Calculations on a (101)-oriented tetragonal K2O7V2Zn surface (No. 136) with r2SCAN+rVV10 yield a surface energy per unit area of 0.56 J/m^2.
With r2SCAN+U, we obtain for tetragonal Be4CuO5 (No. 115) (remark: without LO-TO splitting) a highest phonon wavenumber at q = 0 (without LO–TO splitting) of 1078 cm^-1.
Experimentally, AgBiLi2 (F-43m) has a volume of 19.10 Å³/atom (diffraction). Calculations on cubic AgBiLi2 (No. 216) with r2SCAN meta-GGA yield a cell volume per atom of 19.6 Å³/atom.
Calculations on Ni2Ir3TaO12 (Cmmm) (gap: HSE06, wavelength: 193, period: 100, width: 30, height: 150) with Meep, on r2SCAN yield a wire-grid polarizer extinction ratio at 193 nm of 28.8 dB and a wire-grid polarizer transmittance at 193 nm of 28 %.
With HSE06 hybrid DFT, we obtain for triclinic BaBr3Cl11W6 (No. 1) a largest principal value of the lattice thermal conductivity tensor at 300 K (HSE06, phonon BTE) of 0.30 W m⁻¹ K⁻¹.
With HSE06 hybrid DFT, we obtain for tetragonal Nb2O6Ti (No. 136) a calculated bandgap of 0.63 eV.
Calculations on monoclinic SrAl4O7 (strontium dialuminate) (No. 15) with r2SCAN meta-GGA yield a ΔHf of -3.32 eV per atom.
With Boltzmann equation in r2SCAN+U, we obtain for cubic Ca3O4V (No. 221) (temperature: 300) a mean phonon Γ/ω (r2SCAN+U, 300 K) of 3.6 % and a wave-like tunneling fraction of the lattice thermal conductivity at 300 K from the Boltzmann transport equation with r2SCAN+U of 2.18 %.